We ran r2SCAN+U+rVV10 on TaVO5 (P2/c, no. 13) and found that its cell volume per atom is 11.0 Å3/atom. In the lab, TaVO5 (Pnma) shows a volume of 16.19 Å³/atom (diffraction).
We ran r2SCAN+rVV10 on CuInGeSe4 (I-4) and found that its computed E_gap is 1.04 eV. As measured, CuInGeSe4 (tetragonal) has a band gap of 1.26 eV.